r2SCAN+rVV10, with faces that a learned potential relaxed and DFT didn't predicts that RhGeTe₄ (space group C2/m, No. 12) has a formation energy of a 5 nm particle, from slabs that a learned potential relaxed and DFT didn't of -0.130 eV per atom.
r²SCAN predicts that TiFe31Pd32 (space group I4/mmm) has an energy of formation of -0.14 eV/atom.
r²SCAN predicts that the (310) surface of Y5Al3C4 (space group P4/mbm) has a surface energy of 1.57 J/m2.
PBEsol gives Zr₁₅NdO₃₂ (space group P1, No. 1) a shear modulus of 86 GPa and a Young's modulus of 223 GPa.
r2SCAN+rVV10 gives SnSi₂₃Se₄₈(111̄) surface (space group C2, No. 5) a surface energy of 0.12 J/m2.
the study of adsorption in HSE06+D4 (starting from r2SCAN's structures) predicts that Rh₂KAs₂(001) surface (space group I4/mmm, No. 139) has an adsorption energy of H by HSE06+D4 of 0.57 eV, an adsorption energy of CO by HSE06+D4 of -0.52 eV and an adsorption energy of H less that of CO by HSE06+D4 of 1.09 eV.
r2SCAN+U, scaled to measurement gives InZn₂AgS₄ (space group I4̄2m, No. 121) an energy of Mn²⁺'s emission from r2SCAN+U of 2.05 eV.
HSE06 with spin-orbit coupling predicts that Sn₄Bi₂Se₇ (space group C2/m, No. 12) has a calculated band gap of 0.00 eV.
r²SCAN gives MoSc₂O₆(112̄1) surface (space group P321, No. 150) a surface energy of 0.95 J/m2.
DD-r2SCANH with spin-orbit coupling predicts that ordered Mg₀.₂₅Hg₀.₂₅Zn₀.₅S (space group I4̄2m, No. 121) has a calculated band gap of 3.17 eV.
r²SCAN gives YSeF(150) surface (space group Cmcm, No. 63) a surface energy of 0.53 J/m2.
In the lab, CrTaO4 (alloy, P42/mnm) shows a shear modulus of 107 GPa and a Young's modulus of 268 GPa. r2SCAN+U gives CrTaO4 (space group Cmmm) a shear modulus of 118 GPa and a Young's modulus of 304 GPa.
r²SCAN predicts that the (100) surface of Fe11Ir5 (space group P4/mmm) has a surface energy of 2.77 J/m2.
r²SCAN gives V20Si4C7As (space group Cmm2) an energy of formation of -0.55 eV/atom.
Measurements on Mg2SiO4 (Pnma) find a band gap of 8.8 eV (forsterite). an optimally tuned hybrid gives forsterite (Mg₂SiO₄) (space group Pnma, No. 62) a calculated band gap of 8.70 eV.
r²SCAN predicts that LaAsO₃ (space group P2₁/m, No. 11) has a calculated band gap of 3.18 eV.